Simulation summary

compound	space group	system	method	remark	result	measured
Bi₄Al₃GaO₁₂	P1̄, No. 2	-	SevenNet-0 (machine-learned potential)	-	E_form -1.96 eV/atom	-
CdZnSe₂	P3m1, No. 156	-	DFT-r2SCAN	-	frequency of the lowest Γ-point optical mode (negative values denote imaginary frequencies) 23.33 cm-1; mean κ_lat (T = 300 K) 4.449 W m-1 K-1; phonon thermal conductivity perpendicular to the c-axis at room temperature 5.000 W m-1 K-1; isotopically pure lattice thermal conductivity κ_pure at room temperature, averaged over x, y and z 4.561 W m-1 K-1	-
Zr₃MoCN₃	Amm2, No. 38	-	PBEsol+DMFT	-	maximum long-time d-shell magnetic moment in the paramagnetic phase 0.260 Bohr magnetons; maximum short-time (τ = 0) d-shell moment 1.707 Bohr magnetons; quasiparticle mass renormalisation 1.154	-
Ti₃MoC₂As₂	P3m1, No. 156	-	DFT-r2SCAN	-	E_form -0.89 eV/atom	-
ZnPd₂In	Fm3̄m, No. 225	-	HISS	-	DOS near EF (about ±0.2 eV) 0.276 states/eV per atom; mean Fermi velocity ⟨vF⟩ 12.92 10⁵ m/s	-
Ag₅Au	Pmmm, No. 47	-	DFT-HSE06	-	atomic volume 17.7 Å^3/atom	-
AgBGeO₄	I4̄, No. 82	-	DFT-PBEsol	doubtful	orientationally averaged effective hole mass (harmonic average) 2.984 m_e	-
Hg₃GeO₄	P1, No. 1	-	SevenNet-l3i5+D3(BJ) (machine-learned potential)	without LO-TO splitting	highest optical phonon frequency at Γ 740 cm-1	-
LaPtZn₂	R3m, No. 160	-	DFT-PBEsol	-	DOS near EF (about ±0.2 eV) 0.604 states/eV per atom; mean Fermi velocity ⟨vF⟩ 4.628 10⁵ m/s; polycrystalline shear modulus in the Voigt-Reuss-Hill approximation 26.43 GPa; Young's modulus (Voigt–Reuss–Hill average) 71.91 GPa; C11 143.0 GPa; C12 90.62 GPa	-
MoAgNi₂	Pmm2, No. 25	keeping the MoRuNi₂ lattice	DFT-PBEsol	-	EPC constant λ 0.907; electron mean free path at room temperature 2.160 nm	-
TaNi₂	Fd3̄m, No. 227	-	HSEsol	-	DOS near EF (about ±0.2 eV) 1.190 states/eV per atom	-
HfZr₃Ta₂N₆	C2, No. 5	-	PET-OMAD-S (machine-learned potential)	doubtful: the cell and its end members may not have kept one structure	energy relative to the composition-weighted average of Hf₂TaN₃ and Zr₂TaN₃ in their Immm forms -3.613 meV/atom	-
B₅PAsSb₃	R3m, No. 160	-	DFT-r2SCAN	-	E_form 0.18 eV/atom	-
BaAs	P6̄m2, No. 187	-	PET-OMAD-S (machine-learned potential)	-	frequency of the lowest Γ-point optical mode (negative values denote imaginary frequencies) 82.63 cm-1	-
In3GaAsSb3	R3m	-	r2SCAN+D4	-	atomic volume 31.6 Å^3/atom	-
zinc-blende BAs	-	+1.5% uniaxial strain parallel to [001]	DFT-PBEsol	without LO-TO splitting	highest optical phonon frequency at Γ 685 cm-1	unstrained BAs (zinc blende, F-43m): highest zone-centre phonon = 698 cm⁻¹ (single crystal, 294 K, Raman spectroscopy)